| formula | space group | system | expt. | theory | result |
|---|---|---|---|---|---|
| Hf1 Te4 Ti1 | P2/m | - | - | HSE06+D3(BJ) | density of states within about 0.4 eV of the Fermi energy 0.261 states/eV per atom |
| Bi1 In9 Sn2 | P4/mmm | - | - | MVS | density of states within about 0.4 eV of the Fermi energy 0.477 states/eV per atom |
| L12 Fe3Ga | - | - | - | DFT-r2SCAN | density of states within about 0.4 eV of the Fermi energy 0.461 states/eV per atom; spin polarisation near the Fermi level -45.45 %; G_Hill 60.97 GPa; Young's modulus (Voigt–Reuss–Hill average) 163.4 GPa; stiffness matrix element C11 194.2 GPa; stiffness matrix element C12 158.6 GPa |
| C7 Hf3 Nb3 Ti1 | Cm | neutral V_C (site 3 of 7), calculated in a cell of 42 atoms | - | DFT-HSE06 | density of states within about 0.4 eV of the Fermi energy 0.179 states/eV per atom |
| Cu2 Ti1 | Cmcm | - | - | r²SCAN+D3(BJ)-ATM | density of states within about 0.4 eV of the Fermi energy 0.535 states/eV per atom |
| omega-phase Ti | - | - | - | DFT-HSE06 | density of states within about 0.4 eV of the Fermi energy 0.640 states/eV per atom |
| Ge1 La1 Ru1 Si2 | I4mm | Lu_La, 1 of 9 replaced | - | DFT-r2SCAN | density of states within about 0.4 eV of the Fermi energy 0.354 states/eV per atom |
| Ge3 Ni1 Ti4 | I4/mcm | - | - | HISS | density of states within about 0.4 eV of the Fermi energy 0.374 states/eV per atom; spin polarisation near the Fermi level 1.36 %; highest spin moment of any atom 0.835 μB |
| Pt1 Se2 Te2 Zr1 | P3m1 | Sb_Se (next to 3 Zr), 1 of 8 replaced | - | r²SCAN+D3(BJ) | density of states within about 0.4 eV of the Fermi energy 0.206 states/eV per atom |
| CsCl-type FeAl | - | - | ordered moment = 0 μB (for Fe) | PBEsol+SOC | density of states within about 0.4 eV of the Fermi energy 1.159 states/eV per atom; highest spin moment of any atom 0.697 μB; maximum absolute site-resolved orbital moment m_orb 0.041 μB |
| Si3 Zr5 | P-31m | - | - | DFT (LDA) | density of states within about 0.4 eV of the Fermi energy 0.534 states/eV per atom |
| As4 S1 Sc6 Se1 | C2 | - | - | DFT-HSE06 | density of states within about 0.4 eV of the Fermi energy 0.256 states/eV per atom |